Simulation summary

Calculations on the (11-20) surface of Hf2NiCu3Al2 in P3m1 (10.4 Å film) with HSE06 yield a calculated band gap of 0.00 eV.
With HSE06, we obtain for a (110)-oriented surface of cubic yttrium hexaboride (YB6) in Pm-3m (14.4 Å slab) a calculated band gap of 0.00 eV.
Calculations on a (11-20)-oriented surface of rhombohedral RbCrSe2 in R3m (5.7 Å slab) with HSE06 (remark: doubtful: the cell's symmetry or starting geometry may have kept it from a lower structure) yield a calculated band gap of 0.86 eV.
With HSE03, we obtain for monoclinic ScAsS3 in P21/m a calculated band gap of 1.20 eV.
Calculations on monoclinic Ta2V2C3 in C2/m with PBEsol yield a calculated band gap of 0.00 eV.
With HSE06, we obtain for a (10-10)-oriented surface of 2H delafossite silver aluminum oxide (10.0 Å slab) a calculated band gap of 2.49 eV. Experiment gives bulk AgAlO2 (β, cristobalite type) a band gap of 2.95 eV.
Calculations on an isolated sheet of triclinic AlIn2Se3 in P1 (1-layer-thick film) with GW (G0W0 from r2SCAN) yield a calculated band gap of 3.69 eV.
Calculations on a (100) slab of Fr2SnI4 (thickness ≈ 12 Å, indices referred to the ordered cell) with HSE06 yield a calculated band gap of 1.87 eV.
Calculations on a (110) slab of NbPd2 (thickness ≈ 9 Å, Ti substituted for the outermost Nb) with HSE06 yield a calculated band gap of 0.00 eV.
With vdW-DF3-opt2, we obtain for monoclinic Ca2Ir2RuAu in C2/m a calculated band gap of 0.00 eV.
Calculations on an isolated sheet of 2H-niobium ditelluride (1-layer-thick film) with BEEF-vdW yield a calculated band gap of 0.00 eV. Experiment gives bulk NbTe2 (C2/m) a band gap of 0 eV (a metal, no gap).
With r2SCAN, we obtain for an isolated sheet of monoclinic VPt2SSe5 in Cm (2L) a calculated band gap of 0.35 eV.
Calculations on a (001)-oriented surface of monoclinic Ti2Nb3N5 in C2/m (4.8 Å slab) with HSE06 yield a calculated band gap of 0.00 eV.
Calculations on a (101)-oriented surface of tetragonal SrRhGa in P4/nmm (7.5 Å slab) with LDA yield a calculated band gap of 0.00 eV.
With HSEsol, we obtain for a (11-20)-oriented surface of rhombohedral Zr2AlC in R-3m (4.9 Å slab) a calculated band gap of 0.00 eV.
With HSE06, we obtain for monoclinic K2CaSn2S4 in C2/m a calculated band gap of 1.68 eV.
With TM, we obtain for a (010)-oriented surface of monoclinic PbCd2Se3 in C2/c (12.3 Å slab) a calculated band gap of 0.88 eV.
Calculations on tetragonal Zn5SeTe4 in I-4 with MS1 yield a calculated band gap of 1.48 eV.
With HISS, we obtain for a (11-20)-oriented surface of rhombohedral Ta3WC3 in R3m (7.7 Å slab) a calculated band gap of 0.00 eV.
Calculations on orthorhombic ZrTaAlC in Imm2 with SOGGA yield a calculated band gap of 0.00 eV.
With r2SCAN, we obtain for hexagonal LuAuSi in P-6m2 a calculated band gap of 0.00 eV.
Calculations on a (001)-oriented surface of orthorhombic Na3Ca2BiO6 in Fddd (14.9 Å slab) with HSE06 yield a calculated band gap of 3.14 eV.
Calculations on a (100)-oriented surface of monoclinic LiAuS2 in C2/m (6.7 Å slab) with BLYP yield a calculated band gap of 0.87 eV.
Calculations on orthorhombic indium(III) sulfide (In2S3) in Cmc21 with HSE06+D3 yield a calculated band gap of 2.38 eV. As measured, In2S3 (β, I41/amd) has a band gap of 2.1 eV (indirect).